DFT results

compound, space group, case, functional, remark, result, experiment
Ba3Sc2O6, "I4/mmm, tetragonal", compare: mixture, BEEF-vdW, -, formation energy calculated with the BEEF-vdW functional -3.129 eV atom⁻¹; BEEF-vdW ensemble standard deviation of the formation energy 0.318 eV atom⁻¹; spread of ΔE = E − E(competing-phase mixture) 9 meV per atom; proportion of ensemble members predicting it to be more stable than the competing-phase mixture 99 %, -
AuInO2, "P6_3/mmc, hexagonal", -, hybrid DFT (HSE06), -, calculated band gap 1.06 eV, -
orthorhombic Ca2Si, "Pnma, orthorhombic", -, DFT (r2SCAN), -, calculated density 2.18 g/cm3; formation energy ΔE_cp relative to the most competing phases -43 meV per atom; crystal binding energy relative to isolated atoms 3.49 eV atom⁻¹, density 2.12 g/cm³ (X-ray)
InGeAs, "Imm2, orthorhombic", -, r2SCAN+rVV10, -, cell volume per atom 26.3 Å³ per atom, -
ZrCl4, "P2/c, monoclinic", "scheme: MBD-FI, parts: chains", HSE06+TS, -, TS-corrected HSE06 chain–chain binding energy E_bind 141 meV/Å, -
FeNiSi, "Pnma, orthorhombic", -, DFT (r2SCAN), -, calculated density 6.93 g/cm3; formation energy ΔE_cp relative to the most competing phases 32 meV per atom; crystal binding energy relative to isolated atoms 5.02 eV atom⁻¹; total DOS at the Fermi energy 0.33 per eV per atom, -
Ce2Ru2Sn, Cmmm, -, the RPA on formation and cohesion (on r2SCAN's orbitals), from white Sn, RPA formation energy -0.499 eV atom⁻¹, -
ScGaO3, "P6_3/mmc, hexagonal", -, DFT (r2SCAN), -, net magnetization 0.00 μB per atom, -
Mg2SnSiN4, "I-42m, tetragonal", (102)-oriented surface, DFT (r2SCAN), -, ionization energy 5.09 eV, -
Er3Fe2Si3, "Cmcm, orthorhombic", -, DFT (r2SCAN), -, cell volume per atom 18.2 Å³ per atom, -
CaGaGeH, "P3m1, trigonal", (11-20)-oriented surface, DFT (r2SCAN), -, surface energy γ 0.88 J/m^2, -
LuZnFeO4, "R3m, rhombohedral", -, hybrid DFT (HSE06), -, calculated smallest direct gap 3.17 eV; calculated density 7.01 g/cm3; formation energy ΔE_cp relative to the most competing phases 28 meV per atom, -
ScAsTe, Pnma, -, AMSET (on r2SCAN's bands), -, μ_n in the cell 305.9 cm² V⁻¹ s⁻¹; hole mobility in the cell 372.2 cm² V⁻¹ s⁻¹, -
BiMnVO5, "P-1, triclinic", -, r2SCAN+U, -, formation enthalpy -2.08 eV atom⁻¹, -
CaNi3, R-3m, -, DFT (r2SCAN), the magnetic order is undecided, highest magnetic moment on any atom 0.51 μ_B; magnetization 0.22 T; absolute DOS spin polarization at E_F 53 %; energetic preference for ferromagnetism over the lowest-lying alternative ordering 3 meV per magnetic atom, -
NaCrSi2O6, C2/c, -, r2SCAN+U, -, cell volume per atom 10.5 Å³ per atom, "volume 10.50 Å³/atom (297 K, diffraction)"
CrF3, "Imma, orthorhombic", -, r2SCAN+U, -, cell volume per atom 12.5 Å³ per atom, -
Fe6CoGe, "R-3m, rhombohedral", -, r2SCAN+DMFT at 600 K with a fixed double counting, -, "magnetic-ion character at the poorer band edge in DMFT, set to 0 if gapless or if a wide band determines the gap 0.00 %; site-averaged persistent magnetic moment μ_Fe in DMFT 1.73 μ_B", -
tetragonal Na3PS4, "P-42_1c, tetragonal", (110)-oriented surface, DFT (r2SCAN), perhaps lowered by a distortion, surface energy γ 0.34 J/m^2, -
GeSi2Se6, "C2/c, monoclinic", -, a fit to the RPA's screening (on r2SCAN's bands), -, screening wave vector 1.18 Å⁻¹, -
MnFe2Sn3, Cmmm, -, DFT (r2SCAN), -, highest magnetic moment on any atom 3.24 μ_B; magnetization 0.78 T; absolute DOS spin polarization at E_F 14 %; energetic preference for ferromagnetism over the lowest-lying alternative ordering 9 meV per magnetic atom, -
Ni2FeSbO6, "R3, rhombohedral", -, r2SCAN+U, -, K_0 199 GPa, -
stannite Cu2ZnGeS4, "I-42m, tetragonal", -, AFQMC on cohesion (against r2SCAN), -, change in cohesive energy on going from DFT to auxiliary-field QMC 0.01 eV atom⁻¹, -
B2 ScAl, -, -, DFT-PBEsol, -, modulus of rigidity 44.9 GPa; Young modulus 114 GPa, -
Ag4HfTe4, "Pbam, orthorhombic", -, DFT (r2SCAN), -, formation enthalpy -0.32 eV atom⁻¹, -
V2Cr2C3, "C2/m, monoclinic", (201)-oriented surface, DFT (r2SCAN), -, surface energy γ 2.14 J/m^2, -
beta-MgMoO4, "C2/m, monoclinic", spin-paired calculation, r2SCAN+U+rVV10, -, calculated smallest direct gap 4.17 eV, "MgMoO4 (C2/m): band gap 4.97 eV (single crystal, optical absorption edge)"
Ti5NbO12, "C2/m, monoclinic", -, DFT (r2SCAN), the magnetic order is undecided, highest magnetic moment on any atom 0.13 μ_B; magnetization 0.06 T; absolute DOS spin polarization at E_F 75 %; energetic preference for ferromagnetism over the lowest-lying alternative ordering 2 meV per magnetic atom, -
PrMn4Al8, "I4/mmm, tetragonal", -, DFT (r2SCAN), -, K_0 91 GPa, -
Na2CdSiO4, "I-42m, tetragonal", -, DFT (r2SCAN), -, cell volume per atom 13.5 Å³ per atom, -
dimorphite (As4S3), -, -, r2SCAN+rVV10, -, calculated density 3.55 g/cm3; formation energy ΔE_cp relative to the most competing phases 16 meV per atom; crystal binding energy relative to isolated atoms 3.19 eV atom⁻¹, "density 3.58 g/cm³ (dimorphite (II), natural mineral)"
Ba3GaGe3, Imm2, (001) surface, DFT (r2SCAN), -, surface energy γ 0.30 J/m^2, -